MoP2 (space group C2/m, No. 12)
functional: PBEsol
enthalpy of formation: -0.61 eV per atom

ordered Sn0.25Ge0.75O2 (space group C2/m, No. 12)
functional: r²SCAN
enthalpy of formation: -1.84 eV per atom

dyscrasite (Ag3Sb) (space group Pmm2, No. 25)
functional: PET-OMAD-S (machine-learned potential)
enthalpy of formation: 0.08 eV per atom
observed: formation enthalpy 1.13 kJ/mol, or 0.002928 eV/atom (powder, EMF of galvanic cells against temperature)

Cu3Zn2Pd (space group P-3m1, No. 164)
functional: PBE
remark: doubtful: it includes the strain energy of another functional's geometry
enthalpy of formation: -0.15 eV per atom

InGa3Al2N6 (space group P-4m2)
functional: SevenNet-l3i5 (machine-learned potential)
enthalpy of formation: -0.69 eV per atom

Si2C (space group Fd-3m, No. 227)
functional: PET-OMAD-S (machine-learned potential)
enthalpy of formation: 0.55 eV per atom

rhombohedral Bi2Te3 (space group R-3m, No. 166)
functional: r2SCAN+D4
enthalpy of formation: -0.27 eV per atom
observed: formation enthalpy -78.7 kJ/mol (hexagonal, 298 K)

tetragonal TlInTe2 (space group I4/mcm)
functional: PBE
enthalpy of formation: -0.37 eV per atom

ordered Bi2Se0.5Te2.5 (space group Pm, No. 6)
functional: PBE+D3
remark: doubtful: it includes the strain energy of another functional's geometry
enthalpy of formation: -0.25 eV per atom

ordered WSe0.5Te1.5 (space group Pm, No. 6)
functional: PBE+D3(BJ)
enthalpy of formation: -0.18 eV per atom

Cs2LiVO4 (space group Cmc2_1, No. 36)
functional: PBEsol
enthalpy of formation: -2.33 eV per atom

Sn2S3Se (space group Cm)
functional: PET-OMAD-S+D3(BJ) (machine-learned potential)
enthalpy of formation: -0.53 eV per atom

IrPtSi2 (space group Pmc2_1, No. 26)
functional: PET-OMat-S (machine-learned potential)
enthalpy of formation: -0.72 eV per atom

Ba2ZrTiO6 (space group Fm-3m)
functional: PW91
remark: doubtful: it includes the strain energy of another functional's geometry
enthalpy of formation: -3.23 eV per atom

KAuO2 (space group P2_1/c, No. 14)
functional: r²SCAN
remark: doubtful: it includes the strain energy of another functional's geometry
enthalpy of formation: -0.75 eV per atom

In3AlO6 (space group Cm)
functional: r²SCAN
enthalpy of formation: -2.05 eV per atom